As<sub>2</sub>AuNa<sub>5</sub> [R-3m]
functional: r2SCAN+rVV10
energy above competing phases: 2 meV/atom

B<sub>4</sub>CuIr<sub>3</sub>Na<sub>2</sub> [C2]
functional: GGA-PBE
density: 8.57 g/cm³
energy above competing phases: 8 meV/atom
cohesive energy: 5.47 eV/atom
states at Fermi level: 0.15 per eV per atom

TcOCl<sub>2</sub>·2H<sub>2</sub>O [C2/m]
functional: r2SCAN+rVV10
volume: 12.5 Å³/atom

AuFeS<sub>2</sub> [I-42d]
functional: r2SCAN meta-GGA
volume: 20.3 Å³/atom

vanadium tribromide [Ama2]
functional: r2SCAN+U+rVV10
density: 4.55 g/cm³
energy above competing phases: 62 meV/atom
experiment: VBr3 (R-3): density 4.41 g/cm³ (X-ray density)

Mn<sub>2</sub>MoO<sub>6</sub>Ti [P1]
functional: r2SCAN+U
largest atomic moment: 4.14 μB
magnetisation: 0.00 T
lead of parallel spins over the best other order: -41.6 meV per magnetic atom

Cd<sub>5</sub>Cs<sub>2</sub>S<sub>6</sub> [Pm]
functional: r2SCAN meta-GGA
formation energy: -0.88 eV/atom

cubic strontium titanium oxide [Pm-3m]
functional: r2SCAN+U
shear modulus: 122 GPa
Young's modulus: 301 GPa
experiment: shear modulus 116.78 GPa (perovskite, cubic, 298 K, Hill average of single-crystal constants, ultrasonic pulse), Young's modulus 285 GPa